Simulation summary

- KCuBrI (R3m), at 1.5 GPa: PBEsol computed band gap 1.43 eV
- In₃PAs₂ (P6₃mc): LAK computed band gap 0.89 eV [lab value: In3PAs2 (alloy, F-43m): band gap 0.7 eV (0 K, transmission edge and photoluminescence)]